Mn3Fe2Pd (No. 156); PET-OMat-S (machine-learned potential) (remark: not the ground state); elastic constant C44 83.69 GPa; Poisson's ratio (Hill average) 0.204; longitudinal speed of sound in a polycrystal 5.370 km/s; transverse speed of sound in a polycrystal 3.273 km/s; elastic Debye temperature 474.7 K
TlGaSSe (No. 156); rev-vdW-DF2; elastic constant C44 13.17 GPa; Poisson's ratio (Hill average) 0.254
ZrCu2Ni2In (P-4m2); PET-OMat-S (machine-learned potential); elastic constant C44 71.08 GPa; Poisson's ratio (Hill average) 0.315; longitudinal speed of sound in a polycrystal 4.961 km/s; transverse speed of sound in a polycrystal 2.577 km/s; elastic Debye temperature 353.9 K
Mg2AuCu3 (No. 166); PET-OMat-S (machine-learned potential); elastic constant C44 29.36 GPa; Poisson's ratio (Hill average) 0.337; longitudinal speed of sound in a polycrystal 4.182 km/s; transverse speed of sound in a polycrystal 2.076 km/s; elastic Debye temperature 277.6 K
SrMg2La (No. 225); PBEsol; elastic constant C44 29.09 GPa; Poisson's ratio (Hill average) 0.242; longitudinal speed of sound in a polycrystal 3.864 km/s; transverse speed of sound in a polycrystal 2.255 km/s; elastic Debye temperature 233.6 K
Mn5Ru (No. 189); PET-OMat-S (machine-learned potential); elastic constant C44 99.54 GPa; Poisson's ratio (Hill average) 0.304; longitudinal speed of sound in a polycrystal 6.265 km/s; transverse speed of sound in a polycrystal 3.327 km/s; elastic Debye temperature 494.4 K
Hf2WSi3C6 (No. 156); PET-OMat-S (machine-learned potential); elastic constant C44 34.34 GPa; Poisson's ratio (Hill average) 0.340; longitudinal speed of sound in a polycrystal 5.933 km/s; transverse speed of sound in a polycrystal 2.921 km/s; elastic Debye temperature 417.9 K
Ti6NiAs2 (No. 189); SevenNet-l3i5 (machine-learned potential); elastic constant C44 58.24 GPa; Poisson's ratio (Hill average) 0.359; longitudinal speed of sound in a polycrystal 5.363 km/s; transverse speed of sound in a polycrystal 2.517 km/s; elastic Debye temperature 335.5 K
9R-ZnS; Stillinger-Weber (force field); elastic constant C44 20.41 GPa; Poisson's ratio (Hill average) 0.372; longitudinal speed of sound in a polycrystal 5.159 km/s; transverse speed of sound in a polycrystal 2.327 km/s; elastic Debye temperature 289.1 K [lab value: ZnS (F-43m): Poisson's ratio 0.318 (isotropic average of measured elastic constants); ZnS (phase not stated): Debye temperature 310 K; ZnS (sphalerite, F-43m): longitudinal speed of sound 5.38 km/s (isotropic polycrystal average), transverse speed of sound 2.56 km/s (mean value for mineral)]
Li2BaAsP (No. 107); PET-MAD-S 1.6 (machine-learned potential); elastic constant C44 45.35 GPa; Poisson's ratio (Hill average) 0.146; longitudinal speed of sound in a polycrystal 4.862 km/s; transverse speed of sound in a polycrystal 3.129 km/s; elastic Debye temperature 371.2 K
IrAlF6 (No. 148); PET-OMat-S (machine-learned potential); elastic constant C44 65.81 GPa; Poisson's ratio (Hill average) 0.146; longitudinal speed of sound in a polycrystal 3.989 km/s; transverse speed of sound in a polycrystal 2.568 km/s; elastic Debye temperature 366.1 K
Fe2CuAlC (P4/mmm); PET-OMat-S (machine-learned potential); elastic constant C44 47.81 GPa; Poisson's ratio (Hill average) 0.305; longitudinal speed of sound in a polycrystal 6.810 km/s; transverse speed of sound in a polycrystal 3.608 km/s; elastic Debye temperature 542.5 K